Calculated properties

silver aluminum telluride, (010)-oriented slab, approximately 9 Å thick, {110} in cubic notation | PBEsol | lattice parameter a 4.411 Å | b-axis lattice constant 6.217 Å | nearest-neighbor distance averaged over all atoms 2.598 Å | thickness between the outermost atoms 6.969 Å
ordered Sc2As0.5Sb0.5Bi (space group P2/m), Sn dopant on a Sb site (SnSb), substituted fraction x = 1/4 | r2SCAN | lattice parameter a 7.163 Å | b-axis lattice constant 4.113 Å | c-axis length 7.183 Å | mean dopant-site bond length (CN = 6) 2.888 Å | relative change in volume per atom 0.046 %
Mg8Pt2Bi3 (space group Cmmm) | PBEsol | lattice parameter a 8.949 Å | b-axis lattice constant 14.91 Å | c-axis length 4.562 Å | theoretical density 6.612 g/cm^3 | nearest-neighbor distance averaged over all atoms 2.776 Å | shortest nearest-neighbor distance 2.671 Å
Ti2Al2Hf2C5 (space group R-3m), B substituting for C (5-fold site), 1 in 15 | r2SCAN | lattice parameter a 3.353 Å | c-axis length 41.51 Å | mean dopant-site bond length (CN = 5) 2.043 Å | relative change in volume per atom 1.024 %
WPd2Pt (space group Fmmm) | r2SCAN | lattice parameter a 5.423 Å | b-axis lattice constant 5.434 Å | c-axis length 8.143 Å | theoretical density 16.38 g/cm^3 | nearest-neighbor distance averaged over all atoms 2.712 Å | average distance from Pd to its 12 nearest neighbors 2.770 Å
ordered Hf0.5Ti0.5FeIrGa (space group P-4m2) | PBEsol | lattice parameter a 4.255 Å | c-axis length 6.042 Å
RbAlPH (space group P63mc) | HSE06 | lattice parameter a 3.969 Å | c-axis length 12.77 Å | theoretical density 2.753 g/cm^3 | nearest-neighbor distance averaged over all atoms 2.107 Å | shortest nearest-neighbor distance 1.660 Å
BaNiO2, (100)-oriented slab, thickness ≈ 14 Å | PBEsol | lattice parameter a 4.729 Å | b-axis lattice constant 9.176 Å | nearest-neighbor distance averaged over all atoms 2.045 Å | thickness between the outermost atoms 13.30 Å
CoNi3CuAl5 (space group P4mm), Zn dopant on a Ni site (ZnNi) (site 1 of 3), substituted fraction x = 1/12 | PBEsol | lattice parameter a 2.863 Å | c-axis length 14.61 Å | mean dopant-site bond length (CN = 8) 2.567 Å | relative change in volume per atom 1.006 %
BaGd2PdO5 (space group P4/mbm) | PBEsol | lattice parameter a 6.554 Å | c-axis length 5.833 Å | theoretical density 8.460 g/cm^3 | nearest-neighbor distance averaged over all atoms 2.190 Å | shortest nearest-neighbor distance 1.982 Å; vs experiment: a = 6.608, c = 5.873 Å (diffraction)
Y2Se2Te (space group Immm), I dopant on a Te site (ITe), substituted fraction x = 1/7 | r2SCAN | lattice parameter a 4.248 Å | b-axis lattice constant 5.665 Å | c-axis length 13.25 Å | mean dopant-site bond length (CN = 4) 3.218 Å | relative change in volume per atom -1.088 %
Mn5Si3 (space group P63/mcm) | PBEsol | lattice parameter a 6.661 Å | c-axis length 4.526 Å; vs experiment: a = 6.898, c = 4.802 Å (hexagonal D8_8)
VPd3 (space group Pm-3m), Bi substituting for V, 1 in 8 | PBEsol (remark: not the ground state) | lattice parameter a 3.867 Å | mean dopant-site bond length (CN = 12) 2.829 Å | relative change in volume per atom 2.360 %
cesium calcium iodide (space group Cmcm), Se dopant on an I site (SeI) (5-fold site), substituted fraction x = 1/18 | HSE06 | lattice parameter a 4.671 Å | b-axis lattice constant 16.08 Å | c-axis length 12.05 Å | mean dopant-site bond length (CN = 2) 2.976 Å | relative change in volume per atom -0.687 %
zinc diphosphide (space group Pna21) | r2SCAN | lattice parameter a 9.219 Å | b-axis lattice constant 5.102 Å | c-axis length 5.000 Å | theoretical density 3.596 g/cm^3 | nearest-neighbor distance averaged over all atoms 2.229 Å | average distance from P to its 4 nearest neighbors 2.282 Å; vs experiment: ZnP2 (phase not stated): density 3.51 g/cm³
MgAu5As (space group P4/mmm), Zn dopant on an Au site (ZnAu) (10-fold site), substituted fraction x = 1/20 | r2SCAN | lattice parameter a 4.077 Å | c-axis length 7.775 Å | mean dopant-site bond length (CN = 10) 2.818 Å | relative change in volume per atom -0.651 %
Zn2SiO4 (space group I-42d), Fe substituting for Zn, 1 in 12 | HSE06 | lattice parameter a 7.039 Å | c-axis length 6.477 Å | mean dopant-site bond length (CN = 4) 2.007 Å | relative change in volume per atom 0.362 %
Ga5AlAs3Sb3 (space group Pm) | r2SCAN | lattice parameter a 7.248 Å | b-axis lattice constant 4.185 Å | c-axis length 10.24 Å
ordered Sn0.5Ge0.25Si0.25 (space group I-42d) | r2SCAN | lattice parameter a 6.071 Å | c-axis length 12.14 Å
MnFe2Pd4Ni5 (space group P4/mmm), Pt dopant on a Ni site (PtNi) (next to 4 Mn and 8 Ni), 20% Pt-doped | PBEsol | lattice parameter a 3.712 Å | c-axis length 11.03 Å | mean dopant-site bond length (CN = 12) 2.599 Å | relative change in volume per atom 3.377 %
PdNiCuSn (space group Pmmm), Ag dopant on a Pd site (AgPd), 12.5% Ag-doped | r2SCAN | lattice parameter a 3.732 Å | b-axis lattice constant 3.813 Å | c-axis length 4.011 Å | mean dopant-site bond length (CN = 12) 2.748 Å | relative change in volume per atom 0.666 %
BiF2Cl (space group Cmcm) | HSE06 | lattice parameter a 3.837 Å | b-axis lattice constant 10.27 Å | c-axis length 7.168 Å | theoretical density 6.639 g/cm^3 | nearest-neighbor distance averaged over all atoms 2.472 Å | shortest nearest-neighbor distance 2.373 Å
BaH2Sn2O4 (space group P21/m), La substituting for Ba, 1 in 4 | r2SCAN | lattice parameter a 7.094 Å | b-axis lattice constant 5.704 Å | c-axis length 7.524 Å | mean dopant-site bond length (CN = 5) 2.487 Å | relative change in volume per atom -4.535 %
Rb2NbF6 (space group P-3m1), O substituting for F, 16.7% O | r2SCAN (remark: doubtful) | lattice parameter a 6.026 Å | c-axis length 4.804 Å | average distance from the dopant site to its nearest neighbor 1.752 Å | relative change in volume per atom 1.142 %